Calculated properties

Calculations on BiU2N2 [I4/mmm] with r2SCAN yield an E_f of -1.41 eV per atom.

Calculations on Ti3Si [#86] with r2SCAN yield a bulk elastic modulus of 133 GPa.

Calculations on RbMgCO3F [#189] with r2SCAN yield a magnetization M of 0.00 Bohr magnetons per atom.

With r2SCAN, we obtain for the (101) surface of Al5P3Se3 [Cm] a surface energy of 0.78 J/m^2.

With an index that was given by hand, we obtain for Pd4Mg [#87] (gap: HSE06, wavelength: 365, period: 100, width: 30, height: 150) (remark: with an index that was given by hand) a WGP extinction ratio at 365 nm of 20.4 dB, a wire-grid transmittance T at λ = 365 nm of 64 %, a n_film(365 nm) of 1.51 and a k (film, λ = 365 nm) of 2.49.

Calculations on Ga2BiS4 [#126] with r2SCAN yield a volume per atom of 25.0 Å3/atom.

Calculations on beta-Nb2N [#162] with r2SCAN+rVV10 yield a magnetization M of 0.00 Bohr magnetons per atom.

As measured, Zn2Te3O8 (C2/c) has a band gap of 3.75 eV (single crystal, optical absorption). Calculations on zincospiroffite (Zn2Te3O8) with an optimally tuned hybrid with spin-orbit coupling yield a theoretical electronic band gap of 5.41 eV.

Calculations on Rb3NbO8 [#121] (gap: HSE06, wavelength: 589, thickness: 500) with r2SCAN with independent particles and HSE06's gap, where absorption reaches 1 per μm (remark: by direct transitions alone, 0.23 eV above the indirect gap) yield a photon energy at which the absorption coefficient reaches 1 μm⁻¹ of 4.89 eV.

Calculations on ordered ZnSe0.8S0.2 [#44] with r2SCAN+rVV10 yield an aa component of the lattice thermal conductivity tensor at 300 K (BTE with r2SCAN force constants) of 15.95 W/(m K), a lattice thermal cond. κ_latt ∥ b (T = 300 K, r2SCAN, Boltzmann eq.) of 13.59 W/(m K), a c-axis lattice thermal conductivity at 300 K from the Boltzmann transport equation with r2SCAN of 14.81 W/(m K), a phonon MFP at 50% of cumulative κ_L at 300 K from the Boltzmann transport equation with r2SCAN of 264.9 nm, a direction-averaged phonon thermal conductivity of the isotopically pure crystal at 300 K from the Boltzmann transport equation with r2SCAN of 15.33 W/(m K) and a 4ph scattering rate Γ_4ph normalised by the total rate for heat-carrying modes at 300 K (BTE with r2SCAN force constants) of 15.3 %.

With r2SCAN, we obtain for the (211) surface of Cu4(SO4)Te [P213] (remark: may be polar) a surface energy of 0.37 J/m^2.

With HSE06, we obtain for ordered In0.75Ga1.25O3 [#230] a theoretical min. direct gap of 3.41 eV, a density of 6.63 g/cm^3 and a signed distance to the hull of all other phases (positive above) of 63 meV/atom.